Calculated properties

At the MACE-MPA-0 (machine-learned potential) level, K₂AgCl (Cmcm) shows a V/N of 35.3 A^3/atom.

According to DFT (PBEsol), Ca₂MgRu₂ (Immm) has a V/N of 21.3 A^3/atom.

According to PET-OMat-S (machine-learned potential), UFe5Si3 (P4/mmm) has a V/N of 12.9 A^3/atom.

According to MACE-MPA-0 (machine-learned potential), V₄N (Pm3̄m) has a V/N of 12.3 A^3/atom.

According to DFT-LDA, alpha-CF4 (C2/c) has a V/N of 11.3 A^3/atom. In the lab, CF4 (C2/c) shows a volume of 13.32 Å³/atom (diffraction).

At the PET-OMat-S (machine-learned potential) level, A15 V₃Co (+3% strain applied along the [110] axis) shows a V/N of 12.7 A^3/atom.

At the DFT-LDA level, ruthenium tetroxide (C2/c) (-1% (001) biaxial strain) shows a V/N of 13.0 A^3/atom.

At the DFT (PBEsol) level, Y₂Hf₃ScRh₆ (I4mm) shows a V/N of 17.7 A^3/atom.

At the DFT (PBEsol) level, BaMg₂LaFe (P4/mmm) (-2% (001) biaxial strain) shows a V/N of 26.4 A^3/atom.

According to MACE-MPA-0 (machine-learned potential), CaCoNiSiGe (P4mm) has a V/N of 15.9 A^3/atom.

At the HSE06+D3 level, silicon diselenide (P3̄m1) (-2% strain applied along the [112̄0] axis) shows a V/N of 21.3 A^3/atom. Experimentally, unstrained SiSe2 (Ibam) has a volume of 28.28 Å³/atom (diffraction).

According to SevenNet-l3i5 (machine-learned potential), YAlO₂S (P4mm) (-2.4% (001) biaxial strain) has a V/N of 14.3 A^3/atom.

According to PET-MAD-S 1.6 (machine-learned potential), Cr₃B₄ (Immm) (-2.4% strain applied along the [001] axis) has a V/N of 7.7 A^3/atom. In the lab, unstrained Cr3B4 (Immm) shows a volume of 8.20 Å³/atom (diffraction).

According to DFT (r2SCAN), Cr₂Ta₂C₃ (C2/m) has a V/N of 10.8 A^3/atom.

According to hybrid DFT (HSE06), rocksaline MgWN₂ (+1% (0001) biaxial strain) has a V/N of 9.8 A^3/atom.

At the DFT (r2SCAN) level, Mg₂Y₃Sn (P3̄m1) (-2.4% (0001) biaxial strain) shows a V/N of 25.6 A^3/atom.

At the DFT (PBEsol) level, magnesium metasilicate post-perovskite (at a pressure of 3 GPa) shows a V/N of 8.1 A^3/atom. Experiment gives MgSiO3 (Pbca) at ambient pressure a volume of 10.39 Å³/atom (diffraction).

According to EAM (force field), PdCo₄Ag (F4̄3m) has a V/N of 13.0 A^3/atom.

According to DFT (PBEsol), Mn₆C₂O (P4̄2₁m) has a V/N of 9.8 A^3/atom.

At the DFT-LDA level, MnAl₂ (P4/mmm) (↑↑ spin arrangement) (remark: doubtful) shows a V/N of 15.0 A^3/atom.

According to DFT (PBEsol), Ru₂MoCrN₄ (P6̄m2) has a V/N of 9.2 A^3/atom.

According to DFT (r2SCAN), InPbSb (R3m) has a V/N of 31.8 A^3/atom.

At the MACE-MPA-0+D3(BJ) (machine-learned potential) level, Mg₂ZrPbO₆ (R3) (+2% (0001) biaxial strain) shows a V/N of 12.3 A^3/atom.

At the PET-OMat-S (machine-learned potential) level, Ca2LiAuIn4 (Amm2) shows a V/N of 24.6 A^3/atom.

According to SCAN+rVV10, γ-H₄NI has a V/N of 13.1 A^3/atom.

At the DFT (PBEsol) level, RuTi₂O₆ (P312) (-0.75% (0001) biaxial strain) shows a V/N of 10.1 A^3/atom.

At the BEEF-vdW level, Ti2Fe2Rh2SiAl (P-4m2) shows a V/N of 13.1 A^3/atom.

According to PBEsol+D3, xenon (P6₃/mmc) has a V/N of 53.5 A^3/atom.

According to SevenNet-0+D3(BJ) (machine-learned potential), Cs₂K₂ZrSe₄ (C222) has a V/N of 46.0 A^3/atom.

At the DFT (r2SCAN) level, PbTiP₂O₈ (C2/m) shows a V/N of 13.1 A^3/atom.

According to DFT (PBEsol), β-dichromium nitride (P3̄1m) has a V/N of 9.3 A^3/atom. In the lab, Cr2N (P-31m) shows a volume of 9.97 Å³/atom (diffraction).

At the DFT (PBEsol) level, NaMg₂InSe₄ (Ama2) shows a V/N of 28.1 A^3/atom.